Calculated properties

A free-standing 2D crystal of 4H-AgI (N = 2 layers) was studied in DFT (LDA), where its theoretical band gap equals 1.61 eV. Experiment gives bulk AgI (phase not stated) a band gap of 2.8 eV (298 K).
an In$_{5}$P$_{2}$Sb$_{3}$(0 1 0) slab in Immm (t$_{film}$ = 11.5 Å) was studied in HISS, where its theoretical band gap equals 0.00 eV.
La2FeSnO6(11-20) in R-3, no. 148 (5.8 Å thick) was studied in PBEsol+DMFT (remark: not the ground state), where its theoretical band gap equals 0.00 eV.
Within hybrid DFT (HSE06), the Mg-Ru-Ni-Ga compound MgRuNiGa in F$\bar{4}$3m is found to have a theoretical band gap of 0.00 eV.
a SnGe$_{3}$C$_{2}$(11$\bar{2}$0) slab in P3m1 (t$_{film}$ = 3.6 Å) was studied in DFT-PBEsol, where its theoretical band gap equals 0.27 eV.
Within DFT-PBEsol, the uranium iridium silicide UIrSi$_{3}$ in I4mm is found to have a theoretical band gap of 0.00 eV. Measurements on it find a band gap of 0 eV (a metal, no gap).
a PoSe$_{3}$(0 0 1) slab in Im$\bar{3}$m (t$_{film}$ = 8.8 Å) was studied in HSE12s, where its theoretical band gap equals 0.00 eV.
Within hybrid DFT (HSE06), the (0 1 0) facet of copper oxide Cu$_{2}$O$_{3}$ in Fdd2 (t$_{film}$ = 14.9 Å) is found to have a theoretical band gap of 1.40 eV.
Within DFT (r2SCAN), the titanium vanadium nitride Ti$_{3}$VN$_{2}$ in Imma is found to have a theoretical band gap of 0.00 eV.
Within hybrid DFT (HSE06), the (11-20) surface of InGeGaTe3 in P3m1 (4.2 Å film) is found to have a theoretical band gap of 1.09 eV.
a RuGeSi(0 0 1) slab in P4/nmm (t$_{film}$ = 5.4 Å) was studied in PBEsol+DMFT, where its theoretical band gap equals 0.00 eV.
Cu$_{4}$Al$_{4}$Te$_{3}$SeS$_{4}$ in P1 was studied in HSE12, where its theoretical band gap equals 2.50 eV.
Within hybrid DFT (HSE06), a (001)-oriented film of Pt-Cu compound PtCu$_{2}$ (roughly 11 angstroms thick) is found to have a theoretical band gap of 0.00 eV.
Within hybrid DFT (HSE06), a RhAsP(1 0 0) slab in P2$_{1}$ (t$_{film}$ = 16.2 Å) is found to have a theoretical band gap of 0.28 eV.
Within hybrid DFT (HSE06), K2NiF6 in Fm-3m is found to have a theoretical band gap of 4.75 eV.
GaAl$_{3}$As$_{2}$P$_{2}$ in Pm was studied in HSE06@PBE, where its theoretical band gap equals 2.13 eV.
The (1 1 0) facet of Mo-Pt compound Mo$_{5}$Pt$_{4}$ in I4/mmm (t$_{film}$ = 17.7 Å) was studied in hybrid DFT (HSE06), where its theoretical band gap equals 0.00 eV.
The (1 1 0) facet of Ba-Y-Ag compound BaY$_{2}$Ag$_{3}$ in P4/mmm (t$_{film}$ = 10.5 Å) was studied in EV93, where its theoretical band gap equals 0.00 eV.
Within hybrid DFT (HSE06), a (010) film of OsTe2 (about 13 Å thick, with Se for the outermost Te) is found to have a theoretical band gap of 0.77 eV.
Within r²SCAN+SOC, a free-standing 2D crystal of tin copper oxide Sn$_{3}$CuO$_{4}$ in Amm2 (number of layers: 1) is found to have a theoretical band gap of 0.00 eV.
In3Ga2PAs4 in Imm2 was studied in DFT-PBEsol, where its theoretical band gap equals 0.00 eV.
A (11$\bar{2}$0)-oriented film of lanthanum zirconium palladium antimonide LaZrPd$_{2}$Sb$_{2}$ (slab thickness of about 9 Å, indexed in the ordered cell, La atoms nearest the surface replaced with Gd) was studied in HSE12, where its theoretical band gap equals 0.00 eV.
Within HISS, a free-standing 2D crystal of Sn$_{5}$S$_{6}$Se$_{4}$ in C2/m (N = 2 layers) is found to have a theoretical band gap of 2.03 eV. Measurements on bulk SnS1.2Se0.8 (alloy, P-3m1) find a band gap of 1.71 eV (300 K, piezoreflectance).
The (10$\bar{1}$0) facet of La-Pd-Cu-In compound La$_{3}$Pd$_{2}$CuIn$_{3}$ in P$\bar{6}$2m (t$_{film}$ = 6.6 Å) was studied in hybrid DFT (HSE06), where its theoretical band gap equals 0.00 eV.
SnTeS in P4$_{2}$mc was studied in r²SCAN+D3(BJ), where its theoretical band gap equals 0.00 eV.
a VSiO$_{3}$(0 0 1) slab in C2/c (t$_{film}$ = 9.9 Å) was studied in hybrid DFT (HSE06) (remark: not the ground state), where its theoretical band gap equals 0.22 eV.
Within DFT (LDA), the sodium zirconium chloride Na$_{2}$ZrCl$_{6}$ in R$\bar{3}$ is found to have a theoretical band gap of 3.44 eV.
Within hybrid DFT (HSE06), the (010) surface of Ag2CrGaF8 in Cmmm (11.4 Å film) is found to have a theoretical band gap of 4.12 eV.
The (0001) surface of Ta3Mo4 in R-3m (19.5 Å film) was studied in hybrid DFT (HSE06), where its theoretical band gap equals 0.00 eV.
The (11$\bar{2}$0) facet of titanium indium tin carbide Ti$_{4}$InSnC$_{2}$ in P$\bar{6}$m2 (t$_{film}$ = 6.2 Å) was studied in DFT-PBEsol, where its theoretical band gap equals 0.00 eV.
Sr2MgZn in P4/mmm was studied in hybrid DFT (HSE06), where its theoretical band gap equals 0.00 eV.
Within hybrid DFT (HSE06), the (1 0 0) facet of hafnium nickel silicide HfNi$_{2}$Si$_{2}$ in P4/nmm (t$_{film}$ = 7.4 Å) is found to have a theoretical band gap of 0.00 eV.